DFT results

In2NP (P3m1), Zr substituting for In (site 2 of 6), 1 in 18 by r2SCAN => lattice constant a 3.852 Å, lattice constant c 19.13 Å, mean distance from the doped site to its nearest neighbour 2.021 Å, change in volume per atom 0.735 %
ZnSiO3 (Ibam), Ga_Si, substitution level 1/12 by PBEsol => lattice constant a 9.348 Å, lattice constant b 10.90 Å, lattice constant c 5.531 Å, mean distance from the doped site to its 4 nearest neighbours 1.807 Å, change in volume per atom 0.631 %
Ag7Al (P-1) by r2SCAN => lattice constant a 5.002 Å, lattice constant b 5.003 Å, lattice constant c 5.764 Å
Ti2CoCu (P4mm) by r2SCAN => lattice constant a 3.054 Å, lattice constant c 5.934 Å, density 6.550 g/cm³, mean distance to the nearest neighbour 2.557 Å, shortest distance between two atoms 2.531 Å
SrBiAs (C2/c), Ba_Sr, substitution level 1/10 by PBEsol => lattice constant a 4.519 Å, lattice constant b 18.19 Å, lattice constant c 4.326 Å, mean distance from the doped site to its 10 nearest neighbours 3.463 Å, change in volume per atom 1.095 %
HfZrCS (P63mc) by r2SCAN => lattice constant a 3.403 Å, lattice constant c 12.12 Å
B20 PtAl (P213), Si substituting for Pt, 12.5% Si by r2SCAN => lattice constant a 4.908 Å, mean distance from the doped site to its 7 nearest neighbours 2.744 Å, change in volume per atom 1.779 %
Hf3ZrO (P1) by r2SCAN => lattice constant a 5.625 Å, lattice constant b 6.055 Å, lattice constant c 6.055 Å
SrCa2Au (P4mm) by r2SCAN => lattice constant a 3.799 Å, lattice constant c 9.708 Å, density 4.323 g/cm³, mean distance to the nearest neighbour 3.337 Å, shortest distance between two atoms 3.126 Å
AuCu2Zn (Pmmm), Co_Cu, substitution level 1/16 by r2SCAN => lattice constant a 2.762 Å, lattice constant b 3.585 Å, lattice constant c 5.486 Å, mean distance from the doped site to its 12 nearest neighbours 2.684 Å, change in volume per atom 0.105 %
TaWMo3 (I4mm), Zr_W, substitution level 1/5 by r2SCAN => lattice constant a 3.189 Å, lattice constant c 16.00 Å, mean distance from the doped site to its 8 nearest neighbours 2.794 Å, change in volume per atom 1.117 %
Z phase (NbCrN), W_Cr, substitution level 1/8 by r2SCAN => lattice constant a 3.019 Å, lattice constant c 7.425 Å, mean distance from the doped site to its nearest neighbour 2.136 Å, change in volume per atom 1.615 %
CaPdAgZn (R3m), Cu_Pd, substitution level 1/8 by r2SCAN => lattice constant a 4.424 Å, lattice constant c 14.63 Å, mean distance from the doped site to its 10 nearest neighbours 2.843 Å, change in volume per atom -0.307 %
Ge8SiC (Imm2) by r2SCAN => lattice constant a 3.840 Å, lattice constant b 3.840 Å, lattice constant c 27.27 Å
ZrCuSi2 (P4/nmm) by PBEsol => lattice constant a 3.680 Å, lattice constant c 8.947 Å, density 5.781 g/cm³, mean distance to the nearest neighbour 2.533 Å, shortest distance between two atoms 2.399 Å
BaZnPb (P6_3/mmc) by r2SCAN => lattice constant a 4.820 Å, lattice constant c 9.866 Å; vs lab value: a = 4.801, c = 9.722 Å (diffraction)
YCuSi (P6_3/mmc) by r2SCAN => lattice constant a 4.094 Å, lattice constant c 7.695 Å; vs lab value: a = 4.147, c = 7.448 Å (diffraction)
Mg6InAl (P4/mmm) by r2SCAN => lattice constant a 4.411 Å, lattice constant c 8.834 Å
Li2CoGeS4 (Pc), Fe substituting for Co, 1 in 4 by r2SCAN => lattice constant a 6.226 Å, lattice constant b 6.539 Å, lattice constant c 9.988 Å, mean distance from the doped site to its 4 nearest neighbours 2.317 Å, change in volume per atom 0.406 %
CoPS (Pmn2_1) by r2SCAN => lattice constant a 3.370 Å, lattice constant b 4.436 Å, lattice constant c 5.386 Å, density 5.030 g/cm³, mean distance to the nearest neighbour 2.184 Å, mean distance from P to its 4 nearest neighbours 2.211 Å; vs lab value: CoPS (pyrite-type derivative): density = 5.08 g/cm³ (298 K, tetragonal, X-ray density)
Ca2Pd3Si (R-3m), As_Si, substitution level 1/4 by r2SCAN => lattice constant a 5.590 Å, lattice constant c 12.20 Å, mean distance from the doped site to its 6 nearest neighbours 2.708 Å, change in volume per atom 0.889 %
Heusler Co2MnGa (Fm-3m), Re substituting for Ga, 25% Re by PBEsol => lattice constant a 5.687 Å, mean distance from the doped site to its 8 nearest neighbours 2.435 Å, change in volume per atom 2.729 %
Ag2ZnSiTe4 (I-4), Ga substituting for Si, 1 in 5 by r2SCAN => lattice constant a 6.319 Å, lattice constant c 11.99 Å, mean distance from the doped site to its 4 nearest neighbours 2.627 Å, change in volume per atom 0.136 %
CaWO4 (I4_1/amd) by HSE06 => lattice constant a 7.387 Å, lattice constant c 6.683 Å
Ga2AlPAs2 (C2), Mg_Ga (next to 3 As and 1 P), substitution level 1/12 by r2SCAN => lattice constant a 5.609 Å, lattice constant b 16.86 Å, lattice constant c 5.617 Å, mean distance from the doped site to its 4 nearest neighbours 2.528 Å, change in volume per atom 0.919 %
Ti3TaIn2 (P4/mmm) by r2SCAN => lattice constant a 3.315 Å, lattice constant c 10.12 Å
cubic Mg2Ge, Te_Mg, substitution level 1/32 by r2SCAN => lattice constant a 6.407 Å, mean distance from the doped site to its 4 nearest neighbours 2.863 Å, change in volume per atom 1.907 %
AgCuCdSiS4 (I-4), Tl_Cd, substitution level 1/4 by r2SCAN => lattice constant a 5.644 Å, lattice constant c 10.48 Å, mean distance from the doped site to its 4 nearest neighbours 2.758 Å, change in volume per atom 1.522 %
LiCa2RuO6 (P2_1/c) by r2SCAN => lattice constant a 5.326 Å, lattice constant b 5.587 Å, lattice constant c 9.178 Å
La2Sn2O7 pyrochlore, Lu_La, substitution level 1/8 by HSE06 => lattice constant a 10.65 Å, mean distance from the doped site to its 8 nearest neighbours 2.453 Å, change in volume per atom -1.368 %
PtSbAs (P2_13) by r2SCAN => lattice constant a 6.259 Å, density 10.61 g/cm³, mean distance to the nearest neighbour 2.574 Å, mean distance from Sb to its 4 nearest neighbours 2.646 Å
FeRh2Al3 (P4/mmm) by r2SCAN => lattice constant a 2.930 Å, lattice constant c 8.807 Å